α-quartz GeO₂ (space group P3₁21, no. 152)
functional: WC
atomic volume: 13 Å3/atom
observed: volume = 13.54 Å³/atom (298 K, diffraction)

ilmenite-type MgSnO3 (space group R-3)
functional: HSE06
atomic volume: 11 Å3/atom

C₁₀H₈N₃O₆V (space group C2, no. 5)
functional: r2SCAN+D3(BJ)
atomic volume: 10 Å3/atom
observed: volume = 10.31 Å³/atom (293 K, diffraction)

SrAuAs (space group P6̄m2, no. 187), under 1.5 GPa pressure
functional: PBEsol
atomic volume: 24 Å3/atom

CsGeO₆Cl (space group P312, no. 149), uniaxial [112̄0] strain of +0.8%
functional: r2SCAN
atomic volume: 15 Å3/atom

ordered IrAl₀.₅Ga₀.₅ (space group Fm3̄m, no. 225)
functional: r2SCAN
atomic volume: 14 Å3/atom

Au₂AsPSe₈ (space group P4̄, no. 81)
functional: MACE-MPA-0 (machine-learned potential)
remark: doubtful: it relaxed to a cell whose proportions differ from the given one's by over 8%
atomic volume: 28 Å3/atom

Hf₄C₂GeZn (space group P6̄m2, no. 187)
functional: HISS
atomic volume: 16 Å3/atom

CdOsBr₆ (space group R3̄, no. 148)
functional: PET-OMAD-S (machine-learned potential)
atomic volume: 26 Å3/atom

BaSn (space group P6₃/mmc, no. 194)
functional: PBEsol
atomic volume: 42 Å3/atom
observed: BaSn (Cmcm): volume = 38.53 Å³/atom (diffraction)

La4Co4AlGa (space group C2)
functional: HSE06
remark: doubtful: it relaxed to a cell whose proportions differ from the given one's by over 8%
atomic volume: 20 Å3/atom

AgHg2GaTe4 (space group I-42m), -0.75% biaxial strain in the (001) plane
functional: HSE06
atomic volume: 33 Å3/atom

B2 CaO
functional: PBEsol
atomic volume: 12 Å3/atom
observed: CaO (Fm-3m): volume = 13.97 Å³/atom (293 K, diffraction)

Rh₄Fe (space group R3̄m, no. 166), under 4 GPa pressure
functional: PBEsol
atomic volume: 13 Å3/atom

δ-WN (space group P6̄m2, no. 187)
functional: optB88-vdW
atomic volume: 10 Å3/atom
observed: volume = 10.23 Å³/atom (diffraction)

TlI-type SnS, (010)-plane biaxial strain: +1%
functional: PBEsol
atomic volume: 23 Å3/atom
observed: unstrained SnS (Pnma): volume = 24.31 Å³/atom (diffraction)